crystal & space group & system & theory & remark & result & measured \\
\hline
orthorhombic LaNi$_2$Al$_3$ & Cmcm & - & r²SCAN & - & transition temperature T$_c$ calculated with μ* set to 0.10 0.00 K; transition temperature T$_c$ calculated with μ* set to 0.16 0.00 K & - \\
orthorhombic NaNb$_3$O$_8$ & Ibam & - & r²SCAN & - & average volume per atom 11 Å³ per atom & volume 11.08 Å³/atom (diffraction) \\
Nb4SiTe4 & Pbam & at 600 K & r2SCAN+rVV10 & - & median heat-carrier speed in the most thermally conductive direction 2.2 km s⁻¹; median lifetime of heat-carrying phonons along the direction of highest thermal conductivity 14 ps & - \\
olivine-type Mg$_2$SiS$_4$ & Pnma & - & r²SCAN & - & rms displacement of S along the a axis at 298 K 0.094 Å; root-mean-square displacement of sulfur atoms along b at 298 K 0.094 Å; u$_{rms}$ of S along c at 298 K 0.085 Å & - \\
SrZnOSe & P63mc & at 300 K & r²SCAN & - & frequency below which phonons contribute 50% of κ$_L$ 64 cm^-1; frequency below which phonons contribute 90% of κ$_L$ 144 cm^-1 & - \\
triclinic SrZn(OH)$_4$·H$_2$O & P$\bar{1}$ & hole transport & r2SCAN with spin–orbit coupling & The holes are so heavy that they may hop rather than move in bands, which the calculation assumes & peak thermoelectric power factor per relaxation time at room temperature 14 ×10¹⁰ W/(m K² s); peak thermoelectric power factor per relaxation time at 600 K 15 ×10¹⁰ W/(m K² s); peak thermoelectric power factor per relaxation time at 900 K 15 ×10¹⁰ W/(m K² s) & - \\
monoclinic Ba$_2$Gd(BO$_3$)$_2$Cl & P2$_1$/m & - & r²SCAN & - & ΔH$_f$ -3.2 eV per atom & - \\
NaPb2AcSe4 & I4/mmm & - & r2SCAN+rVV10 & - & vibrational Helmholtz free energy at 50 K 16 meV atom⁻¹; vibrational Helmholtz free energy at 100 K 8 meV atom⁻¹; vibrational Helmholtz free energy at 200 K -24 meV atom⁻¹; vibrational Helmholtz free energy at 298 K -67 meV atom⁻¹; vibrational Helmholtz free energy at 600 K -245 meV atom⁻¹; vibrational Helmholtz free energy at 1000 K -540 meV atom⁻¹ & - \\
tetragonal Sr$_2$Cu$_2$ZnO$_2$Se$_2$ & I4/mmm & mobile electrons & r2SCAN with spin–orbit coupling & - & thermopower at 600 K for a doping level of 1e+18 cm⁻³ -369 μV/K; thermopower at 600 K for a doping level of 1e+19 cm⁻³ -183 μV/K; thermopower at 600 K for a doping level of 1e+20 cm⁻³ -59 μV/K & - \\
triclinic Rb$_4$B$_9$S$_9$ & P$\bar{1}$ & - & r²SCAN & - & static dielectric constant ε$_0$ 7 & - \\
monoclinic Sm$_2$MgIrO$_6$ & P2$_1$/c & - & r²SCAN & - & phonon band centre 335 cm^-1; Θ$_D$ from the first moment of the phonon DOS 643 K; width of the largest phonon bandgap 37 cm^-1; zero-point energy 62.3 meV atom⁻¹; specific heat c$_v$ at 298 K 0.320 J/g·K & - \\
cubic HoNiBi & F$\bar{4}$3m & hole transport & HSE & - & thermopower at 600 K for a doping level of 1e+18 cm⁻³ 103 μV/K; thermopower at 600 K for a doping level of 1e+19 cm⁻³ 242 μV/K; thermopower at 600 K for a doping level of 1e+20 cm⁻³ 142 μV/K; thermopower at 600 K for a doping level of 1e+21 cm⁻³ 41 μV/K & - \\